Simulation summary

At the CHGNet 0.3.0 (machine-learned potential) level, In2Al3N5 [R3m] (at 10 GPa) shows a volume per atom of 12.0 Å³/atom.

According to r2SCAN+D3(BJ), 3R-MoS2 (at 2 gigapascals) has a volume per atom of 17.1 Å³/atom. In experiments on MoS2 (R3m) at ambient pressure, the volume is 17.68 Å³/atom (diffraction).

According to BEEF-vdW, MgRh2Al [P4/mmm] has a volume per atom of 14.3 Å³/atom.

At the HSE06 level, NiP [Cmcm] shows a volume per atom of 12.0 Å³/atom. Experimentally, NiP (Pbca) has a volume of 12.72 Å³/atom (diffraction).

At the r2SCAN level, AlB2-type ScZn2 ((0001) biaxial strain, ε = -3%) shows a volume per atom of 16.5 Å³/atom.

According to LDA, KIBr2 [P6_3/mmc] has a volume per atom of 43.8 Å³/atom.

At the PBEsol level, Sc2S [P6_3mc] shows a volume per atom of 20.0 Å³/atom.

According to rev-vdW-DF2, 3R-WS2 ((0001) biaxial strain, ε = +4.5%) has a volume per atom of 19.1 Å³/atom. As measured, unstrained WS2 (R3m) has a volume of 17.74 Å³/atom (diffraction).